Calculated properties

r2SCAN50 gives Ca4PTe2Cl in I4/mmm a computed minimum direct band gap of 4.814 eV. hybrid DFT (HSE06) gives GaYZnSe2STe in P1 (on the lattice of ZnInGaSe2STe) a computed minimum direct band gap of 2.865 eV. SCAN gives Pb2Mg2SSe3 in P3m1 a computed minimum direct band gap of 1.779 eV. PBEsol+D3 gives ordered SrS0.5Se0.5 in R3m a computed minimum direct band gap of 2.670 eV. mBJ predicts that AlB7N8 in P3m1 (+1% biaxial strain in the (0001) plane, other dimensions held) has a computed minimum direct band gap of 6.139 eV. DD-r2SCANH predicts that ordered AlP0.8As0.2 in I-4m2 has a computed minimum direct band gap of 2.656 eV. WC gives CdSrCs2Cl6 in Fm-3m a computed minimum direct band gap of 3.921 eV. DD-RSH-CAM gives ScLiCs2Cl6 in Fm-3m a computed minimum direct band gap of 7.566 eV. CAM-B3LYP gives zinc silicon nitride in I-42d (at 10 GPa) a computed minimum direct band gap of 8.025 eV. mBJ gives Zn2K3RbAs2H2 in Pm a computed minimum direct band gap of 2.919 eV. HISS gives Zn3Cd4S5Te2 in R3m a computed minimum direct band gap of 0.850 eV. hybrid DFT (HSE06) predicts that CaMg2P2 in P-3m1 has a computed minimum direct band gap of 3.207 eV. SG4 gives NaK3Se4O10 in Pm (on the lattice of K3NaS4O10) a computed minimum direct band gap of 2.083 eV. GW (G0W0 from HSE06) predicts that Bi2SeO6 in Ccce has a computed minimum direct band gap of 3.969 eV. hybrid DFT (HSE06) predicts that SnLi2RbCsSe4 in P2 has a computed minimum direct band gap of 2.909 eV. hybrid DFT (HSE06) predicts that ordered Ge0.75Si0.25 in C2/m has a computed minimum direct band gap of 1.134 eV. HISS+SOC gives HgTl2SiSe4 in I-42m (at 0.5 GPa) a computed minimum direct band gap of 1.341 eV. r2SCANh predicts that ordered Sc0.5In0.5N in P3m1 (-1.5% uniaxial strain along [1-100]) has a computed minimum direct band gap of 2.357 eV. HSE12s gives elemental chlorine in P2_1/c (at 3 GPa) a computed minimum direct band gap of 3.742 eV. MN12-SX predicts that AlCoIrSc in F-43m (remark: doubtful) has a computed minimum direct band gap of 0.347 eV. rev-vdW-DF2 gives Ba3BN3 in P4/mmm a computed minimum direct band gap of 0.491 eV. RS-DDH gives IrLiRb2Br6 in P-3m1 (+2.4% biaxial strain in the (11-20) plane, other dimensions held) a computed minimum direct band gap of 4.428 eV. DD-r2SCANH predicts that Mg3CdTe4 in P-43m has a computed minimum direct band gap of 3.194 eV. In experiments on Mg3CdTe4 (alloy, F-43m), the band gap is 2.8 eV (film). DD-RSH-CAM predicts that Na2Pd3O4 in Immm (+2% uniaxial strain along [001]) has a computed minimum direct band gap of 2.885 eV.